DFT results

tetragonal SnGeS₄ [I4̄, #82], In on the Ge site (In(Ge)), 1 in 5 by PBEsol → largest spin moment on one atom 0.075 μB
cubic NiVSi(110) surface [F4̄3m, #216], 3.9 Å film by WC → largest spin moment on one atom 1.083 μB
cubic SnCs₂Cl₆ [Fm3̄m, #225], neutral Sn monovacancy (V(Sn)), 36-atom cell by LDA (remark: doubtful) → largest spin moment on one atom 0.616 μB
tetragonal Sm₂O₂Te(101) surface [I4/mmm, #139], 3.8 Å film by r2SCAN → largest spin moment on one atom 4.948 μB
Sr2MnO4 [I4/mmm] by r2SCAN → largest spin moment on one atom 2.731 μB [lab value: ordered moment = 2.42 μB (K2NiF4 type, for Mn, along c, neutron diffraction)]
brucite-type H₂FeO₂ by LDA+U (remark: doubtful: the run may have ended in a false, metastable or unconverged electronic or spin state) → largest spin moment on one atom 3.549 μB [lab value: ordered moment = 3.5 μB (for Fe, 10 K, neutron powder diffraction)]
MnBi2Te4 [R-3m] by LDA → largest spin moment on one atom 4.581 μB [lab value: ordered moment = 4.04 μB (for Mn, 10 K, neutron powder diffraction)]
orthorhombic RuAsP [Pmn2₁, #31], Co on the Ru site (Co(Ru)), 1 in 8 by PBE → largest spin moment on one atom 0.617 μB
MgGdGa [P-62m], (10-10) surface, 18.8 Å film by r2SCAN → largest spin moment on one atom 7.286 μB
β-V₂Mn₂O₇ by PBEsol+U → largest spin moment on one atom 4.370 μB [lab value: V2Mn2O7 (alpha, triclinic, P-1): ordered moment = 5.19 μB (single crystal, for Mn, 4 K, single-crystal neutron diffraction refinement)]
cubic Al₄CuZnO₈ [F4̄3m, #216] by optB86b-vdW → largest spin moment on one atom 0.612 μB
InSb [P3m1], neutral In vacancy, 36-atom cell by B3LYP → largest spin moment on one atom 0.085 μB
rhombohedral MoF₃ [R3̄c, #167] by rev-vdW-DF2 → largest spin moment on one atom 2.423 μB [lab value: ordered moment = 3 μB (distorted ReO3 type, for Mo)]
Ti3O5 [Cmcm], (001) surface, 5.0 Å film by r2SCAN → largest spin moment on one atom 0.010 μB
monoclinic H₂InCrO₄ [Pm, #6] by WC → largest spin moment on one atom 2.803 μB
tolbachite (CuCl2) [C2/m], sheet, 3 layers by PBE → largest spin moment on one atom 0.509 μB
tetragonal TaTiO₄ [I4₁md, #109] by HSE06 → largest spin moment on one atom 0.674 μB
Ni3Cl5Br [Cm] by TASK → largest spin moment on one atom 1.642 μB
rhombohedral Mn₂SSe [R3̄m, #166] by PBE → largest spin moment on one atom 4.400 μB
rhombohedral Al₅ScN₆ [R3, #146], C on the N site (C(N)) (site 4 of 4), 1 in 12 by PBE (remark: doubtful) → largest spin moment on one atom 0.145 μB
hexagonal TiSiC₂ [P6₃mc, #186], neutral Ti monovacancy (V(Ti)), 32-atom cell by PBE (remark: doubtful) → largest spin moment on one atom 0.242 μB
monoclinic NbVAs₂Cl₂ [P2/m, #10], Ta on the Nb site (Ta(Nb)), 1 in 4 by PBEsol (remark: doubtful: the cell may not be fully relaxed) → largest spin moment on one atom 1.386 μB
trigonal Mo₂MnMgN₄ [P3̄m1, #164] by HSE06 → largest spin moment on one atom 4.149 μB
monoclinic HfCrCuSe₄ [P2/m, #10] by PBE → largest spin moment on one atom 3.249 μB
trigonal Mn₂Na₁₄O₉ [P3̄, #147] by PBEsol → largest spin moment on one atom 4.080 μB
orthorhombic NbVO₄(100) surface [Imm2, #44], 6.0 Å film by r2SCAN+rVV10 → largest spin moment on one atom 1.741 μB
Rb2MnHgF6 [Fm-3m] by PBEsol+U → largest spin moment on one atom 4.620 μB
AuH4CoO4 [P-1] by r2SCAN+rVV10 → largest spin moment on one atom 1.885 μB
Sn2SeTe [R-3m], neutral Se vacancy, 28-atom cell by HSE06 → largest spin moment on one atom 0.000 μB
rhombohedral CoF₃(101̄0) surface [R3̄c, #167], 7.4 Å film by PBE+U (remark: not the ground state) → largest spin moment on one atom 3.226 μB
cubic Ni₄SiGeO₈ [F4̄3m, #216] by PW91 → largest spin moment on one atom 1.599 μB
low-temperature Al₁₁Mn₄ by r2SCAN (remark: doubtful: the moment doesn't fit the electron count, so bands are partly filled on this k-mesh) → largest spin moment on one atom 2.110 μB